At the PBEsol level, the (001) surface of Ag5Pd2 (space group C2/c, monoclinic) (d_slab = 3.7 Å) shows a DOS near EF (about ±0.2 eV) of 0.445 states/eV per atom.
At the HSE06 level, the (101) surface of Ga4Nb2Ti (space group I4/mmm, tetragonal) (d_slab = 12.6 Å) shows a DOS near EF (about ±0.2 eV) of 0.374 states/eV per atom.
At the r2SCAN level, the (100) surface of Nb2HfN (space group P4/nmm, tetragonal) (d_slab = 6.5 Å) shows a DOS near EF (about ±0.2 eV) of 0.871 states/eV per atom.
At the LDA level, the (001) surface of ordered ScTa0.5Nb0.5Ge (space group P-4m2, tetragonal) (d_slab = 7.4 Å) (remark: doubtful) shows a DOS near EF (about ±0.2 eV) of 1.068 states/eV per atom.
At the PBEsol level, the (001) surface of Te (space group Pm-3m) (9.5 Å film) shows a DOS near EF (about ±0.2 eV) of 0.707 states/eV per atom.
According to HSE12, the (001) surface of Mn5Ga6 (space group Immm) (11.8 Å film) has a DOS near EF (about ±0.2 eV) of 0.268 states/eV per atom, a spin polarization ratio near the Fermi energy of -24.91 % and a largest local spin magnetic moment μ_spin of 4.333 Bohr magnetons.
According to HISS, the (11-20) surface of Ti2CSb (space group R-3m, rhombohedral) (d_slab = 8.0 Å) has a DOS near EF (about ±0.2 eV) of 0.351 states/eV per atom.
At the HSE06 level, the (001) surface of scandium digermanide (space group Cmcm, orthorhombic) (d_slab = 5.7 Å) shows a DOS near EF (about ±0.2 eV) of 0.354 states/eV per atom.
According to r2SCAN, the (110) surface of Rh3TiHf2 (space group P4/mmm, tetragonal) (d_slab = 8.7 Å) has a DOS near EF (about ±0.2 eV) of 0.645 states/eV per atom.
At the HSE06 level, the (10-11) surface of zeta-V4C3 (d_slab = 12.5 Å) shows a DOS near EF (about ±0.2 eV) of 0.356 states/eV per atom.
At the rev-vdW-DF2 level, the (100) surface of Pd2Nb5 (space group I4/mmm, tetragonal) (d_slab = 4.9 Å) shows a DOS near EF (about ±0.2 eV) of 0.918 states/eV per atom.
At the PBEsol level, the (010) surface of ZnCa3 (space group Pnma, orthorhombic) (d_slab = 5.0 Å) shows a DOS near EF (about ±0.2 eV) of 1.022 states/eV per atom.
According to HSE06, eta-Mn3N2 (space group I4/mmm) (remark: not the ground state) has a DOS near EF (about ±0.2 eV) of 0.249 states/eV per atom, a spin polarization ratio near the Fermi energy of -27.42 % and a largest local spin magnetic moment μ_spin of 3.688 Bohr magnetons. As measured, it has an ordered moment of 3.4 μB (for Mn, 11 K, neutron powder diffraction).
At the SCAN+rVV10 level, PdTi (space group P4/mmm, tetragonal) shows a DOS near EF (about ±0.2 eV) of 1.107 states/eV per atom and a mean Fermi speed of 3.812 10⁵ m/s.
At the r2SCAN+D3(BJ)-ATM level, the (11-20) surface of AlCu6 (space group R-3m, rhombohedral) (d_slab = 5.2 Å) shows a DOS near EF (about ±0.2 eV) of 0.368 states/eV per atom.
At the HSE06 level, the (010) surface of ordered W0.5Mo0.5GeSi (space group Amm2, orthorhombic) (d_slab = 6.9 Å) (remark: doubtful) shows a DOS near EF (about ±0.2 eV) of 0.496 states/eV per atom.
According to r2SCAN, the (010) surface of GaNi2La2 (space group C2/c, monoclinic) (d_slab = 11.0 Å) has a DOS near EF (about ±0.2 eV) of 0.770 states/eV per atom.
At the optB88-vdW level, the (100) surface of MnNb8 (space group I4/mmm, tetragonal) (d_slab = 9.7 Å) shows a DOS near EF (about ±0.2 eV) of 1.119 states/eV per atom.
At the rev-vdW-DF2 level, a (110) thin film of Ga2PdRu (~9 Å thick, outermost Ga replaced by Al) shows a DOS near EF (about ±0.2 eV) of 0.454 states/eV per atom.
According to HISS, the (001) surface of FeV11 (space group Immm, orthorhombic) (d_slab = 18.6 Å) has a DOS near EF (about ±0.2 eV) of 0.864 states/eV per atom.
At the HSE06 level, the (100) surface of CaGa3Al (space group I4mm) (13.0 Å film) shows a DOS near EF (about ±0.2 eV) of 0.231 states/eV per atom.
At the BEEF-vdW level, the (100) surface of FePtPdNi (space group I-4m2) (7.6 Å film) shows a DOS near EF (about ±0.2 eV) of 1.026 states/eV per atom, a spin polarization ratio near the Fermi energy of -61.45 % and a largest local spin magnetic moment μ_spin of 3.186 Bohr magnetons.
According to r2SCAN, Zr4TiIn3 (space group I4/mmm) has a DOS near EF (about ±0.2 eV) of 0.933 states/eV per atom.
According to r2SCAN, a (101) film of Ag6Al (about 9 Å thick ({771} on the underlying cubic axes)) (remark: doubtful) has a DOS near EF (about ±0.2 eV) of 0.290 states/eV per atom.